In experiments on HgTe (F-43m), the volume is 33.85 Å³/atom (diffraction). Within PBE+D3, wurtzite mercury telluride (remark: doubtful) is found to have a volume of 35.3 Å³/atom.
Within LDA, AlGaP2O8 [C2] (1:1 superlattice) is found to have a volume of 13.7 Å³/atom.